Computed values

| formula | space group | system | method | remark | result | expt. |
|---|---|---|---|---|---|---|
| Sc₄H₁₁F | Cm | - | HSE | - | theoretical maximum gap around the Fermi energy 0.513 eV; theoretical occupied-unoccupied gap 0.513 eV | - |
| Pb5S3Se2 | Fmmm | As substituting for S (site 1 of 2), 1 in 9 | HSE | doubtful | theoretical maximum gap around the Fermi energy 0.447 eV | - |
| CaAgF₄ | C2/c | neutral F self-interstitial, 24-atom cell | HSE | - | theoretical maximum gap around the Fermi energy 3.099 eV; theoretical occupied-unoccupied gap 0.880 eV; net spin magnetization integrated over the cell 1 μB; maximum site-projected spin moment 0.641 μB | - |
| K₄ZnSb₂ | R-3m | - | GGA-PBEsol | - | theoretical maximum gap around the Fermi energy 0.934 eV; theoretical occupied-unoccupied gap 0.934 eV | - |
| Ga4PAsSb2 | Pmm2 | neutral Sb vacancy, 32-atom cell | HSE | - | theoretical maximum gap around the Fermi energy 0.572 eV; theoretical occupied-unoccupied gap 0.000 eV | - |
| ordered Sc₀.₆₂₅Al₀.₃₇₅N | P4mm | neutral Sc-site vacancy (site 1 of 4), 32-atom cell | rSCAN | doubtful: the moment doesn't fit the electron count, so bands are partly filled on this k-mesh | theoretical maximum gap around the Fermi energy 0.925 eV; theoretical occupied-unoccupied gap 0.000 eV | - |
| Pb7S3Se2Te2 | P1 | P substituting for Se (site 1 of 2), 1 in 4 | HSE | - | theoretical maximum gap around the Fermi energy 0.598 eV; theoretical occupied-unoccupied gap 0.000 eV | - |
| Cd3Zn3SSe5 | P3m1 | Ga substituting for Cd (site 3 of 3), 1 in 9 | optB88-vdW | - | theoretical maximum gap around the Fermi energy 0.479 eV; theoretical occupied-unoccupied gap 0.000 eV | - |
| K₂BaMgP₂O₈ | P-3m1 | - | GGA-PBEsol | - | theoretical maximum gap around the Fermi energy 5.415 eV; theoretical occupied-unoccupied gap 5.415 eV | - |
| B₄P₂AsSb | P-4m2 | - | HSE | - | theoretical maximum gap around the Fermi energy 1.368 eV; theoretical occupied-unoccupied gap 1.368 eV | - |
| Ga2Al4As5Sb | Cm | Si substituting for As (site 2 of 5), 1 in 15 | HSE | doubtful: the k-mesh, or the interpolation on it, may be too coarse | theoretical maximum gap around the Fermi energy 1.389 eV | - |
| RbKPb2As2 | P3m1 | Ba substituting for Rb, 1 in 4 | r²SCAN | - | theoretical maximum gap around the Fermi energy 0.602 eV; theoretical occupied-unoccupied gap 0.000 eV | - |
| AuCoS₂ | R-3m | Mn dopant on a Co site, 1 in 7 | MN15 | - | theoretical maximum gap around the Fermi energy 2.277 eV; theoretical occupied-unoccupied gap 2.277 eV; net spin magnetization integrated over the cell 4 μB; maximum site-projected spin moment 3.768 μB | - |
| α-P₃N₅ | C2/c | As dopant on a P site (site 2 of 2), 8.33% As | rev-vdW-DF2 | - | theoretical maximum gap around the Fermi energy 3.405 eV; theoretical occupied-unoccupied gap 3.405 eV | P3N5 (amorphous): optical gap 5.1 eV (film, approximate value) |
| trigonal Se | P3₁21 | - | HSE | - | theoretical maximum gap around the Fermi energy 1.573 eV; theoretical occupied-unoccupied gap 1.573 eV | band gap 1.74 eV |
| YSc₂InN₄ | P2/m | neutral In-on-Y antisite, 32-atom cell | SCAN | - | theoretical maximum gap around the Fermi energy 1.384 eV; theoretical occupied-unoccupied gap 1.384 eV | - |
| ordered WS₁.₅Se₀.₅ | Pc | neutral S-on-W antisite (next to 4 S and 2 Se), 48-atom cell | HSE06+D3(BJ) | - | theoretical maximum gap around the Fermi energy 0.653 eV; theoretical occupied-unoccupied gap 0.653 eV | - |
| thortveitite (Sc2Si2O7) | C2/m | V substituting for Si, 1 in 8 | GGA-PBEsol | doubtful | theoretical maximum gap around the Fermi energy 3.072 eV | - |
| chalcopyrite ZnSnAs2 | I-42d | Ti substituting for Sn, 1 in 8 | HSE | - | theoretical maximum gap around the Fermi energy 1.075 eV; theoretical occupied-unoccupied gap 1.075 eV | undoped ZnSnAs2 (I-42d): band gap 0.7 eV (polycrystal, thermal gap from Arrhenius slope of high-temperature conductivity) |
| Y₂Sc₃In₂N₇ | I4mm | O dopant on a N site (next to 5 Sc and 1 Y), 7.14% O | r²SCAN | doubtful | theoretical maximum gap around the Fermi energy 0.466 eV | - |
| Cu₃AsS₄ | Pmn2₁ | Mo dopant on an As site, 1 in 4 | HSE | - | theoretical maximum gap around the Fermi energy 0.903 eV | undoped Cu3AsS4 (Pmn21): band gap 1.24 eV |
| Ruddlesden–Popper Sr3Ti2O7 | I4/mmm | P substituting for Ti, 1 in 8 | B1WC | - | theoretical maximum gap around the Fermi energy 3.106 eV; theoretical occupied-unoccupied gap 0.000 eV | undoped Sr3Ti2O7 (I4/mmm): band gap 3.14 eV (powder, UV-visible diffuse reflectance) |
| Cd₅ZnTe₆ | R3 | Sb dopant on a Te site (site 3 of 4), 1 in 12 | v2-sregTM | doubtful: the moment doesn't fit the electron count, so bands are partly filled on this k-mesh | theoretical maximum gap around the Fermi energy 0.866 eV; theoretical occupied-unoccupied gap 0.000 eV | - |
| NaCuClI | P3m1 | - | HSE | - | theoretical maximum gap around the Fermi energy 3.009 eV; theoretical occupied-unoccupied gap 3.009 eV | - |
| YSc₂In₃Se₆ | C2/m | - | DD-r2SCANH | - | theoretical maximum gap around the Fermi energy 1.010 eV; theoretical occupied-unoccupied gap 1.010 eV | - |
| β-TeO₃ | - | Se dopant on a Te site, 1 in 8 | RS-DDH | - | theoretical maximum gap around the Fermi energy 3.173 eV; theoretical occupied-unoccupied gap 3.173 eV | undoped TeO3 (VF3-type rhombohedral (phase I, beta-TeO3), R-3c): band gap 3.25 eV (powder) |
| Sn2S3Se | P3m1 | - | PBEsol+D3(BJ) | - | theoretical maximum gap around the Fermi energy 0.656 eV; theoretical occupied-unoccupied gap 0.656 eV | - |
| CuTi₂O₅ | C2/c | neutral Cu-site vacancy, 32-atom cell | HSE | - | theoretical maximum gap around the Fermi energy 0.759 eV; theoretical occupied-unoccupied gap 0.406 eV; net spin magnetization integrated over the cell 1 μB; maximum site-projected spin moment 0.982 μB | - |
| Cs₂K₂ZnSb₂ | R-3m | Ge dopant on a Sb site, 1 in 8 | HSE | doubtful | theoretical maximum gap around the Fermi energy 0.718 eV; theoretical occupied-unoccupied gap 0.718 eV | - |
| majindeite (Mg₂Mo₃O₈) | - | Bi dopant on a Mg site (6-fold site), 1 in 4 | TASK | doubtful: this method may have relaxed the cell to another structure than the given one | theoretical maximum gap around the Fermi energy 0.878 eV; theoretical occupied-unoccupied gap 0.000 eV | - |
| ordered Cd₀.₂₅Zn₀.₇₅S₀.₅Se₀.₅ | R3m | neutral Cd-site vacancy, 32-atom cell | WC | doubtful: the moment doesn't fit the electron count, so bands are partly filled on this k-mesh | theoretical maximum gap around the Fermi energy 1.254 eV; theoretical occupied-unoccupied gap 0.000 eV | - |
| ordered Sn₀.₂₅Ge₀.₇₅S₀.₅Te₀.₅ | Pm | Pb dopant on a Ge site (next to 1 S), 1 in 12 | B1WC | doubtful | theoretical maximum gap around the Fermi energy 0.554 eV; theoretical occupied-unoccupied gap 0.554 eV | - |